InBNAs (R3m) by PET-OMat-S (machine-learned potential) => V/N 15 A^3/atom
molybdenum(IV) telluride, sheet by HSE06@PBE => ionisation energy 4.9 eV
Al4As2NP (R3m) by r²SCAN => cell length a 3.761 Å, lattice parameter c 37.03 Å, mass per unit volume 3.325 g/cm3, ⟨d_NN⟩ 2.220 Å, distance from arsenic to the closest atom in its first coordination shell 2.370 Å, maximum first-shell bond length around arsenic 2.437 Å
CaO6PbZr2 (Pmm2) by LDA => calculated E_g (direct) 3.295 eV
germanium(IV) nitride (P31c) by HSE06@PBE => calculated E_g (direct) 3.399 eV
ordered Hf0.75Ti0.25S2, sheet, +2% in-plane biaxial strain by PBEsol => electron affinity (EA) 5.6 eV
LuO3Y (Pm-3m) by r²SCAN => formation energy from the elements -3.1 eV atom⁻¹
CdFe5O8 (F-43m) by WC (remark: doubtful: it includes the strain energy of another functional's geometry) => formation energy from the elements -1.2 eV atom⁻¹
C4Ge4Nb3Si5 (Pm) by TPSS (remark: doubtful: it includes the strain energy of another functional's geometry) => formation energy from the elements 0.1 eV atom⁻¹
AlBi2O6Sc (R3) by SevenNet-l3i5 (machine-learned potential) => minimum optical phonon frequency ω_min at the Γ point (imaginary modes negative) 76.39 cm-1
L21 MgNi2Sn by LAK => electronic density of states near the Fermi level (within about 0.2 eV) 0.513 states/eV per atom, Fermi-surface average of v_F 6.348 10⁵ m/s
HfZr3Si8 (Amm2) by PBEsol => formation energy from the elements -0.7 eV atom⁻¹
ordered Sc0.75Ga0.25N (Pm-3m), lattice parameters set to Sc3InN4 values by PET-OMAD-S (machine-learned potential) => longitudinal wave velocity of the polycrystalline aggregate 8.280 km/s, transverse elastic wave velocity in the polycrystal 5.143 km/s, θ_D from elastic constants 747.1 K
B20 nickel monosilicide, under uniaxial strain of +2.4% in the [111] direction by PBEsol => calculated electronic band gap 0.0 eV [measured: unstrained NiSi (Pnma): band gap 0 eV (a metal, no gap)]
corundum-type indium sesquioxide (R-3c), -1.6% equibiaxial strain in (0001) by PBEsol => V/N 13 A^3/atom [measured: unstrained In2O3 (R-3c): volume 12.61 Å³/atom (diffraction)]
AgIn (P-3m1), +2% biaxial strain in the (0001) plane by r²SCAN => cell length a 3.268 Å, lattice parameter c 9.325 Å, mass per unit volume 8.575 g/cm3, ⟨d_NN⟩ 2.895 Å, distance from silver to the closest atom in its first coordination shell 2.836 Å, maximum first-shell bond length around silver 3.268 Å
CdPbTe2 (P3m1) by r²SCAN => effective mass of electrons 0.33 m0
LaLuTi2O6 (I-42m) by LDA => electronic density of states near the Fermi level (within about 0.2 eV) 0.580 states/eV per atom
Be3Bi2GaP (P-6m2) by PET-MAD-S 1.6 (machine-learned potential) => formation energy from the elements 0.2 eV atom⁻¹
NiRuSi4 (R-3m), at 12 GPa by PET-OMat-S (machine-learned potential) => V/N 13 A^3/atom
cesium manganese triiodide (P63/mmc) by PBE => cell length a 8.379 Å, lattice parameter c 6.971 Å, mass per unit volume 4.455 g/cm3, ⟨d_NN⟩ 3.165 Å [measured: a = 8.19, c = 6.958 Å (diffraction)]
Ge2NiPd3Si2 (Pm), under uniaxial strain of -1.5% in the [100] direction by PBE => maximum first-shell bond length around nickel 2.473 Å, strain averaged over the two transverse directions 0.531 %
B2 cobalt monoaluminide (Pm-3m) by PBEsol => magnetic moment per atom 0.0 μB per atom
AsSbSeTe2 (Cm) by PET-MAD-S 1.6+D3(BJ) (machine-learned potential) (remark: without LO-TO splitting) => highest-frequency Γ mode without LO–TO splitting 207 cm-1
Fe4CoMn2Ni (R3m) by LDA => mass per unit volume 9.097 g/cm3, ⟨d_NN⟩ 2.334 Å, cell length a 3.871 Å, lattice parameter c 19.03 Å, average distance from the Mn site to its 14 nearest neighbors 2.529 Å
marcasite iron disulphide by MS2 => hole effective mass (harmonic mean over directions) 0.936 m0
Cd2Bi2S4IBr (Cm), +2.4% biaxial strain in the (001) plane by optB88-vdW => hole effective mass (harmonic mean over directions) 1.247 m0
CdZn3S3Se (Cm), +1.6% biaxial strain in the (001) plane by PBE (remark: without LO-TO splitting) => highest-frequency Γ mode without LO–TO splitting 299 cm-1
LaCuOSe (P4/nmm), -2.4% biaxial strain in the (001) plane, other dimensions held by PBEsol => strain-induced change in total energy 15.70 meV/atom, mean in-plane stress (negative in compression) -6.188 GPa
ordered In0.5Sc0.5N (P-4m2) by PET-OMAD-S (machine-learned potential) => minimum optical phonon frequency ω_min at the Γ point (imaginary modes negative) 155.0 cm-1
Ge2N4Si (Pm), under +3.6% shear between [001] and [010] by r²SCAN => calculated electronic band gap 3.4 eV
AgOSbTe (P3m1), at 4 GPa by PBE+D3(BJ) => cell length a 3.348 Å, lattice parameter c 24.28 Å, mass per unit volume 7.891 g/cm3, ⟨d_NN⟩ 2.429 Å, distance from silver to the closest atom in its first coordination shell 2.306 Å, maximum first-shell bond length around silver 2.906 Å